PET-MAD-S 1.6 (machine-learned potential) predicts that Ge₂InGaTe₅ (P3m1, no. 156) (remark: doubtful: it includes the strain energy of another functional's geometry) has a ΔEf of -0.18 eV atom⁻¹.
r²SCAN gives InAlSe₃ (R-3, no. 148) a direction-averaged hole mass mh (harmonic mean) of 0.554 m₀.
SevenNet-0 (machine-learned potential) gives BaFe2SnO6 (R3) a cell volume per atom of 13.0 Å³/atom.
MACE-MPA-0 (machine-learned potential) gives BiCu2InO4 (P2/m) a cell volume per atom of 15.7 Å³/atom.
optB88-vdW gives WMo₂ReSe₈ (Pmm2, no. 25) (-1% biaxial strain in the (010) plane) a density of states N(E) averaged over approximately EF ± 0.4 eV of 0.226 states/eV per atom, an energy relative to the unstrained structure of 2.165 meV atom⁻¹ and an avg. in-plane stress (+ = tension) of -1.775 GPa.
PET-OMat-S (machine-learned potential) predicts that HfNbO4 (P21) has a cell volume per atom of 11.5 Å³/atom.
PBE0@PBE gives lanthanum yttrium oxide (LaYO₃) (P3m1, no. 156) (+3% biaxial strain in the (0001) plane) a calculated band gap of 6.41 eV.
PBE predicts that Ge₃N₂P₂ (Pm, no. 6) (-2% biaxial strain in the (001) plane) has a density of states N(E) averaged over approximately EF ± 0.4 eV of 0.134 states/eV per atom and an avg. in-plane stress (+ = tension) of -3.634 GPa.
HSE06 gives YAlSi₂O₇ (C2, no. 5) a calculated minimum direct band gap of 6.600 eV.
PBE+D3(BJ) predicts that VWSe₄ (P-6m2, no. 187) has a density of 7.797 g/cc, an average nearest-neighbor distance of 2.507 Å, a unit cell dimension a of 3.285 Å, a c of 12.55 Å and an average distance from the V site to its 6 nearest neighbors of 2.478 Å.
AM05 predicts that ZrSn3S8 (R-3m) (+1.6% uniaxial strain along [0001]) has a calculated band gap of 0.57 eV.
SevenNet-0 (machine-learned potential) gives TaRhIr2 (P4/mmm) a B0 of 307 GPa.
PBEsol gives ZnLa₂O₄ (I4/mmm, no. 139) a cell volume per atom of 13.6 Å³/atom.
GFN1-xTB (tight binding) predicts that zincblende aluminum phosphide (+3.6% uniaxial strain along [110], other dimensions held) has a softest optical mode frequency at q = 0 (negative if unstable) of 333.1 cm-1.
PBE gives ordered Si₀.₅Ge₂.₅N₄ (I-4, no. 82) (+0.75% biaxial strain in the (001) plane) a calculated band gap of 2.04 eV.
HSEsol predicts that silver tantalate (AgTaO₃) (Pm-3m, no. 221) (+4.5% biaxial strain in the (001) plane, other dimensions held) has a calculated band gap of 3.04 eV.
PBEsol gives BaMnAu₂ (P4/mmm, no. 123) a unit cell dimension a of 3.430 Å, a c of 7.469 Å, a density of 11.07 g/cc and an average nearest-neighbor distance of 2.927 Å.
PBEsol predicts that Ta₃Mo₂CrN₆ (P3m1, no. 156) (+1% biaxial strain in the (0001) plane, other dimensions held) has an average nearest-neighbor distance of 2.162 Å, a shortest Ta–neighbor distance in the first coordination shell of 2.193 Å and a first-shell Ta bond distance (max.) of 2.223 Å.
PBEsol gives Cu₆AlSi (Pmm2, no. 25) a calculated band gap of 0.00 eV.
PBEsol gives Hg₄SSeTe₂ (Amm2, no. 38) a ΔEf of -0.13 eV atom⁻¹.
PBE predicts that AlSb (F-43m) (+3% biaxial strain in the (001) plane, other dimensions held) (remark: without LO-TO splitting) has an ω_max(Γ) of 283 cm-1. In the lab, unstrained AlSb (F-43m) shows a highest zone-centre phonon of 319 cm⁻¹ (infrared reststrahlen reflectivity).
PBE0@PBE predicts that LaLiH₂F₂ (R3m, no. 160) (at 8 GPa) has a calculated minimum direct band gap of 4.606 eV.
revPBE+D3 gives α-copper indium diselenide (-3% uniaxial strain along [001]) (remark: without LO-TO splitting) an ω_max(Γ) of 225 cm-1. When unstrained CuInSe2 (I-42d) is measured, the highest zone-centre phonon is 212 cm⁻¹ (unpolarised far-infrared reflectivity).
PET-OMat-S (machine-learned potential) gives ordered In₀.₅Ga₀.₅As (R-3m, no. 166) (-1.6% biaxial strain in the (0001) plane) an energy relative to the unstrained structure of 1.892 meV atom⁻¹ and an avg. in-plane stress (+ = tension) of -0.862 GPa.